r²SCAN run on W-Ru-Co compound W₂RuCo₅ [Amm2, #38], uniaxially strained by +3% along [010] finished: lattice constant a = 4.083 Å, lattice parameter b = 5.299 Å, c = 8.826 Å, ρ = 13.28 g/cm^3, mean nearest-neighbour (NN) spacing = 2.501 Å, shortest W–X distance (X in the first shell) = 2.497 Å
r²SCAN run on Mg-Sc-Al compound MgScAl₆ [P4/mmm, #123] finished: lattice constant a = 5.793 Å, ρ = 2.793 g/cm^3, mean nearest-neighbour (NN) spacing = 2.889 Å
r²SCAN+D3(BJ) run on BaBi2Nb2O9 [I4/mmm] finished: lattice constant a = 3.936 Å, c = 24.48 Å, ρ = 7.751 g/cm^3, mean nearest-neighbour (NN) spacing = 2.110 Å; vs experimental value: a = 3.941, c = 25.638 Å (tetragonal Aurivillius (n=2), ceramic, 300 K, powder XRD)
GGA-PBEsol run on zirconium manganese gallium germanide (ZrMn₆GaGe₅) [P-6m2, #187] finished: lattice constant a = 5.033 Å, c = 8.068 Å, ρ = 8.011 g/cm^3, mean nearest-neighbour (NN) spacing = 2.511 Å
r²SCAN+D3(BJ) run on ZrPt2Se4Te2 [Cm] finished: lattice constant a = 19.08 Å, lattice parameter b = 3.811 Å, c = 6.029 Å, ρ = 7.974 g/cm^3, mean nearest-neighbour (NN) spacing = 2.584 Å, β (conventional cell) = 90.81 deg
GGA-PBEsol run on chromium titanium hafnium nitride (CrTi₂HfN₄) [Cmmm, #65] finished: lattice constant a = 5.918 Å, lattice parameter b = 8.479 Å, c = 3.048 Å, ρ = 8.299 g/cm^3, mean nearest-neighbour (NN) spacing = 2.098 Å, shortest Ti–X distance (X in the first shell) = 2.121 Å
GGA-PBEsol run on RbCdInCl6 [P312] finished: lattice constant a = 6.679 Å, c = 7.211 Å, ρ = 3.132 g/cm^3, mean nearest-neighbour (NN) spacing = 2.621 Å
r²SCAN run on W-Ir-Pt compound W₄IrPt₃ [Fmm2, #42], uniaxially strained by -0.8% along [010] finished: lattice constant a = 5.503 Å, lattice parameter b = 8.889 Å, c = 9.898 Å, ρ = 20.75 g/cm^3, mean nearest-neighbour (NN) spacing = 2.740 Å, shortest W–X distance (X in the first shell) = 2.737 Å
HSE run on Ca3Al3Sn2NbO14 [P321] finished: lattice constant a = 8.209 Å, c = 5.046 Å, ρ = 4.260 g/cm^3, mean nearest-neighbour (NN) spacing = 1.899 Å
HSE run on Y₃Ta₂N₅O₂ [I4/mmm, #139], under an applied pressure of 10 GPa finished: lattice constant a = 3.953 Å, c = 19.40 Å, ρ = 8.004 g/cm^3, mean nearest-neighbour (NN) spacing = 2.083 Å, shortest N–X distance (X in the first shell) = 1.949 Å, d_max from N to its first coordination shell = 1.983 Å
r²SCAN+D3(BJ) run on C₁₂H₁₂Br₂Cl₂AuN₂ [P-1, #2] finished: lattice constant a = 6.301 Å, lattice parameter b = 7.234 Å, c = 9.597 Å, ρ = 2.669 g/cm^3, mean nearest-neighbour (NN) spacing = 1.312 Å, shortest Cl–X distance (X in the first shell) = 1.721 Å
r²SCAN run on InAl₃P₃Sb [Pmm2, #25], uniaxially strained by -1% along [001] finished: lattice constant a = 4.077 Å, lattice parameter b = 4.079 Å, c = 11.40 Å, ρ = 3.595 g/cm^3, mean nearest-neighbour (NN) spacing = 2.446 Å, shortest Al–X distance (X in the first shell) = 2.395 Å
HSE06+D3 run on C₄H₆N₂S₂Sn [Pmmn, #59] finished: lattice constant a = 7.816 Å, lattice parameter b = 9.636 Å, c = 5.646 Å, ρ = 2.069 g/cm^3, mean nearest-neighbour (NN) spacing = 1.247 Å, shortest S–X distance (X in the first shell) = 1.594 Å; vs experimental value: a = 7.769, b = 9.654, c = 5.569 Å (174 K, diffraction, on the paper's own axes)
HSE run on InGaB₄As₆ [Cm, #8], uniaxially strained by -3% along [001] finished: lattice constant a = 6.308 Å, lattice parameter b = 10.95 Å, c = 6.132 Å, ρ = 5.656 g/cm^3, mean nearest-neighbour (NN) spacing = 2.136 Å, shortest As–X distance (X in the first shell) = 2.064 Å
r²SCAN run on palladium platinum selenide (PdPt₃Se₈) [R-3, #148] finished: lattice constant a = 8.782 Å, c = 10.67 Å, ρ = 9.255 g/cm^3, mean nearest-neighbour (NN) spacing = 2.550 Å, shortest Se–X distance (X in the first shell) = 2.543 Å, d_max from Se to its first coordination shell = 2.899 Å
r²SCAN run on Cu2GeSeTe2 [Cmc21] finished: lattice constant a = 12.44 Å, lattice parameter b = 7.090 Å, c = 6.809 Å, ρ = 5.903 g/cm^3, mean nearest-neighbour (NN) spacing = 2.468 Å
HSE run on MgBeZn4S6 [Cm], -2% uniaxial strain along [100] finished: lattice constant a = 6.435 Å, lattice parameter b = 11.46 Å, c = 6.232 Å, ρ = 3.519 g/cm^3, mean nearest-neighbour (NN) spacing = 2.248 Å, shortest S–X distance (X in the first shell) = 2.121 Å
r²SCAN run on PdCu2Te6 [P-31m] finished: lattice constant a = 6.978 Å, c = 5.134 Å, ρ = 7.662 g/cm^3, mean nearest-neighbour (NN) spacing = 2.706 Å, shortest Cu–X distance (X in the first shell) = 2.708 Å, d_max from Cu to its first coordination shell = 2.708 Å
HSE run on triclinic Mg₂V₂O₇, uniaxially strained by -0.5% along [010] finished: lattice constant a = 4.924 Å, lattice parameter b = 5.400 Å, c = 10.66 Å, ρ = 3.271 g/cm^3, mean nearest-neighbour (NN) spacing = 1.744 Å, shortest V–X distance (X in the first shell) = 1.615 Å; vs experimental value: Mg2V2O7 (P-1): a = 4.928, b = 5.416, c = 10.67 Å (powder X-ray diffraction, on the paper's own axes); unstrained Mg2V2O7 (triclinic, P-1): density 3.26 g/cm³ (calculated from X-ray cell)
r²SCAN+D3(BJ) run on Sn₅SSe₅Te₄ [P3m1, #156], -1% equibiaxial strain in (0001) finished: lattice constant a = 3.879 Å, c = 32.34 Å, ρ = 6.034 g/cm^3, mean nearest-neighbour (NN) spacing = 2.775 Å, shortest Te–X distance (X in the first shell) = 2.895 Å, d_max from Te to its first coordination shell = 2.902 Å
r²SCAN+D3(BJ) run on PdGeSe4 [P2/m] finished: lattice constant a = 6.254 Å, lattice parameter b = 3.627 Å, c = 6.260 Å, ρ = 6.120 g/cm^3, mean nearest-neighbour (NN) spacing = 2.507 Å, β (conventional cell) = 108.9 deg
GGA-PBEsol run on UAsTe [I4/mmm, #139] finished: lattice constant a = 4.098 Å, c = 16.84 Å, ρ = 10.35 g/cm^3, mean nearest-neighbour (NN) spacing = 2.945 Å; vs experimental value: a = 4.15, c = 17.27 Å (diffraction), density 9.836 g/cm³ (UGeTe type, X-ray diffraction)
r²SCAN run on Ge₅Si₄C₃ [Pm, #6] finished: lattice constant a = 6.259 Å, lattice parameter b = 3.569 Å, c = 8.769 Å, ρ = 4.337 g/cm^3, mean nearest-neighbour (NN) spacing = 1.992 Å, β (conventional cell) = 90.03 deg
GGA-PBEsol run on manganese silver indium telluride (MnAgIn₂Te₄) [I-42m, #121], -3% equibiaxial strain in (001) finished: lattice constant a = 6.291 Å, c = 13.09 Å, ρ = 5.788 g/cm^3, mean nearest-neighbour (NN) spacing = 2.691 Å, shortest In–X distance (X in the first shell) = 2.852 Å, d_max from In to its first coordination shell = 2.852 Å